{"formula": "Cr4GeC2As", "sg": "P-6m2", "case": "N substituting for C, 1 in 8", "xc": "HSE06 hybrid DFT", "remark": "doubtful", "cell spin magnetic moment [Bohr magnetons]": 45.02}
{"formula": "pyrochlore Hg2Sb2O7", "case": "neutral point defect Hg_Sb, 44-atom cell, from the pure elements", "xc": "r2SCAN meta-GGA", "remark": "doubtful: a missing or small moment may come from starting with too little spin, or none", "formation enthalpy [eV]": 8.27}
{"formula": "indium aluminum telluride InAlTe3", "sg": "#36", "xc": "MACE-MPA-0+D3(BJ) (machine-learned potential)", "atomic volume [Å3/atom]": 31.5}
{"formula": "ordered K0.5Na0.5AlSi", "sg": "#99", "case": "neutral point defect V_Al, 48-atom cell", "xc": "DFT (PBEsol)", "remark": "doubtful", "cell spin magnetic moment [Bohr magnetons]": 0.498, "largest local magnetic moment (spin contribution) [Bohr magnetons]": 0.041}
{"formula": "wurtzite InAs", "sg": "#186", "case": "point defect Y_In, 1 in 18", "lab value": "InAs (wurtzite, P63mc): band gap 0.48 eV (nanostructure, 10 K, polarized photocurrent spectroscopy)", "xc": "CAM-B3LYP", "computed maximum gap around the Fermi energy [eV]": 2.695, "computed E_LUMO − E_HOMO [eV]": 2.695}
{"formula": "Mo-Pt compound MoPt3", "sg": "#139", "xc": "BLYP", "remark": "doubtful: it includes the strain energy of another functional's geometry", "enthalpy of formation [eV atom⁻¹]": -0.19}
{"formula": "Zr-Rh-Au compound Zr2RhAu6", "sg": "#12", "case": "(001) surface plane, 12.5 Å film", "xc": "r2SCAN+rVV10", "DOS within ~0.2 eV of EF [states/eV per atom]": 0.504}
{"formula": "TiCo2Al2", "sg": "I4/mmm", "case": "Sn substituting for Al, 1 in 10", "xc": "AM05", "remark": "doubtful: it includes the strain energy of another functional's geometry", "ΔE_sub [eV]": 0.76}
{"formula": "Ni2AgCu5", "sg": "Pmm2", "case": "(110) surface, 6.2 Å film", "xc": "EAM (force field)", "γ_surf [J m-2]": 1.39}
{"formula": "Ta-Mo compound Ta2Mo3", "sg": "#139", "xc": "r2SCAN meta-GGA", "DOS within ~0.4 eV of EF [states/eV per atom]": 0.542}
{"formula": "TiSnS4", "sg": "I-4", "case": "Al substituting for Ti, 1 in 5", "xc": "DFT (PBEsol)", "ΔE_sub [eV]": 1.69}
{"formula": "Ag2HgSnSTe3", "sg": "Cm", "xc": "HSE06 hybrid DFT", "computed band gap Eg [eV]": 0.45}
{"formula": "titanium iridium silicide TiIrSi", "sg": "#62", "case": "neutral point defect V_Si, 24-atom cell", "xc": "DFT (PBEsol)", "remark": "doubtful: the average over energy may be far from the value at the Fermi level itself, and can even change the other way", "DOS within ~0.4 eV of EF [states/eV per atom]": 0.648}
{"formula": "CsB3H3", "sg": "Fm-3m", "case": "Al substituting for B, 1 in 24", "xc": "r2SCAN meta-GGA", "mean distance between the dopant and the closest atom [angstrom]": 1.584, "relative variation of the volume per atom [%]": 2.440}
{"formula": "1T-TiS2", "lab value": "formation enthalpy -407.1 kJ/mol (A (low-temperature solid), 298 K)", "xc": "r2SCAN+D3(BJ)", "enthalpy of formation [eV atom⁻¹]": -1.58}
{"formula": "KCrC4H4O10", "sg": "#12", "case": "neutral point defect Cr_i, 40-atom cell", "xc": "DFT (PBEsol)", "computed maximum gap around the Fermi energy [eV]": 0.719, "computed E_LUMO − E_HOMO [eV]": 0.719}